With RPBE, we obtain for buetschliite (C2CaK2O6) an average volume per atom of 15.6 Å3/atom. As measured, it has a volume of 13.76 Å³/atom (diffraction).

Calculations on B1 rubidium chloride (r2SCAN+rVV10 optimized structure) with HISS yield a calculated E_g^dir of 7.02 eV. As measured, RbCl (Fm-3m) has a band gap of 8.2 eV (rocksalt, 80 K, direct, Γ15(3/2)-Γ1 interband threshold, optical absorption).

Calculations on Y211 (space group No. 62) with GGA-PBEsol (remark: in its own antiferromagnetic order) yield a net magnetic moment μ of 0.00 μ_B/atom.

With B3LYP, we obtain for BaTi5O11 (space group P21/c) a calculated energy gap of 4.62 eV.

With BEEF-vdW, we obtain for pyrochlore KO6Os2 a unit cell dimension a of 10.213 angstrom. In experiments on KO6Os2 (Fd-3m), a = 10.107 Å.

Calculations on CsS2Sb (space group No. 14) with revPBE yield a calculated E_g^dir of 2.06 eV.

With HSE, we obtain for potassium tetraborate (space group No. 2) a unit cell dimension a of 6.507 angstrom, a b of 9.698 angstrom, a c-axis length of 10.431 angstrom, an interaxial angle alpha of 89.20 degrees, a lattice angle β of 77.40 degrees and a γ of 78.91 degrees.

With vdW-DF-cx, we obtain for geikielite (magnesium metatitanate) (space group No. 148) an average volume per atom of 10.3 Å3/atom. Measurements on MgTiO3 (R-3) find a volume of 10.26 Å³/atom (diffraction).

With optB86b-vdW, we obtain for cubic disodium tungstate a calculated E_g^dir of 5.09 eV.

Calculations on CuN3 (space group I41/a) with revTPSS yield a heat of formation of 0.76 eV per atom. As measured, CuN3 (I41/a) has a formation enthalpy of 66.7 kcal/mol (298 K).

With PET-OMat (a learned potential that was trained on PBE), at its own relaxed structure and not DFT's, we obtain for L12 FePd3 a heat of formation of -0.11 eV per atom. In the lab, it shows a formation enthalpy of -63.99 kJ/mol (high-temperature direct synthesis calorimetry).

With r²SCAN+D4, we obtain for HoPt3 (space group Pm-3m) a heat of formation of -1.13 eV per atom.